Computed values

We ran HSE06+D3 on gold oxychloride (AuOCl) (space group R3̄) and found that its volume is 18.8 A^3/atom. In experiments on it, the volume is 18.98 Å³/atom (diffraction).
When Hg1 Se4 Si1 Zn1 (space group I4̄) is calculated with r2SCAN+rVV10, the volume is 25.4 A^3/atom.
We ran r2SCAN+rVV10 on Sc3GeSe2 (space group Immm) and found that its volume is 20.4 A^3/atom.
We ran r²SCAN on Mo1 N8 Ti7 (space group Fm3̄m) and found that its volume is 9.5 A^3/atom.